Calculated properties

DFT-r2SCAN run on AlMgB4 [Immm, #71], neutral Al-site vacancy, 24-atom cell finished: mean outward shift of the defect site's first shell of neighbours = 0.015 Å, largest shift of a host atom = 0.043 Å
DFT (LDA) run on Ge5Si [Cm, #8], Si-site P, under +1.5% of biaxial strain in the (11-20) plane ({110} on the underlying cubic axes), 1 in 4 (remark: doubtful: it includes the strain energy of another functional's geometry) finished: substitution energy = 0.23 eV
DFT-r2SCAN run on SmScIr4 [F-43m] (remark: doubtful) finished: density of states within about 0.4 eV of the Fermi level = 1.634 states/eV per atom, spin polarisation near the Fermi level = 68.08 %
EAM (force field) run on (110) Ni2Pt3Co surface [P4/mmm, #123], 3.8 Å film finished: surface energy = 2.60 J/m²
DFT-r2SCAN run on niobium iron antimonide (NbFeSb) [F-43m, #216] finished: calculated band gap = 0.75 eV [lab value: band gap 0.51 eV (at an unstated temperature, from high-temperature transport measurements)]
MACE-MPA-0 (machine-learned potential) run on moganite (silicon dioxide) [C2/c, #15], (001) slab, 10.3 Å film finished: surface energy = 1.95 J/m² [lab value: SiO2 (phase not stated): mean surface energy 0.287 J/m²]
DFT-PBE run on chalcopyrite copper aluminum sulfide [I-42d, #122] finished: calculated band gap = 1.82 eV [lab value: band gap 3.5 eV (optical absorption and thermoreflectance)]
DFT-PBEsol run on PbSiGe2 [P3m1, #156], neutral antisite Pb on the Ge sublattice (next to 3 Ge and 1 Si), 36-atom cell finished: density of states within about 0.4 eV of the Fermi level = 0.166 states/eV per atom
DFT-PBE run on (11-20) Nb2CN surface [R-3m, #166], 4.7 Å film finished: work function = 4.02 eV
DFT-PBE run on K2BiNbO6 [Fm-3m], F substituting for O, 1 in 18 finished: lattice constant a = 8.329 Å, mean distance from the doped site to its 2 nearest neighbours = 2.211 Å, change in volume per atom = 2.965 %
PET-OMat-S (machine-learned potential) run on Al2Ru [I4/mmm, #139], neutral Ru-site vacancy, 27-atom cell, Ru-rich finished: defect formation energy = 3.00 eV
DFT-PBEsol run on (001) Zintl phase InNa surface, 9.3 Å film (remark: doubtful: it includes the strain energy of another functional's geometry) finished: surface energy = 0.53 J/m²
WC run on L12 AgPt3 [Pm-3m] finished: density of states within about 0.2 eV of the Fermi level = 0.906 states/eV per atom, mean Fermi velocity = 4.334 10⁵ m/s
DFT-PBEsol run on In2AlGaSb4 [I-42m] finished: volume = 31.7 Å³ per atom
PET-MAD-S 1.6 (machine-learned potential) run on ordered W0.5Mo0.5Te2 [P-3m1, #164], neutral W self-interstitial, 36-atom cell, from the pure elements (remark: doubtful: it includes the strain energy of another functional's geometry) finished: defect formation energy = 2.93 eV
DFT-PBEsol run on VSi2, (0001) film, about 8 Å thick, with Cr for the outermost V finished: work function = 4.52 eV